Computed values

Co₃IrSi₄ in R3, #146 by RPBE (remark: doubtful: it includes the strain energy of another functional's geometry) => formation energy -0.50 eV atom⁻¹
rock-salt lutetium monosulfide in Fm3̄m, #225 by PBEsol => a 5.311 Å, crystallographic density D_x 9.178 g/cm3, mean NN distance 2.656 Å, shortest interatomic distance involving Lu 2.656 Å [experiment: a = 5.348 Å (diffraction)]
SrLaGaO4 in I4mm by PBE => effective mass of electrons 0.69 m_0
Sn₅Si₉ in R3m, #160 by PET-OMAD-S (machine-learned potential) => formation energy 0.16 eV atom⁻¹